Simulation summary

As measured, unstrained NaNbSe2 (P63/mmc) has a = 3.476, c = 15.366 Å (diffraction). With PBEsol, we obtain for NaNbSe$_{2}$ [P6$_{3}$/mmc, hexagonal] (-1.2% (0001) biaxial strain) an a-axis lattice constant of 3.474 Å, a unit cell dimension c of 15.01 Å, a density ρ of 5.796 g/cc, a ⟨d$_{NN}$⟩ of 2.674 Å, a minimum first-shell coordination distance d$_{min}$ of Nb of 2.597 Å and a longest Nb–X distance (X = first-shell neighbor) of 2.597 Å.
With PBEsol, we obtain for Li6ZnS4 [P63mc] an elastic Debye temperature θ$_{D}$ of 328.3 K.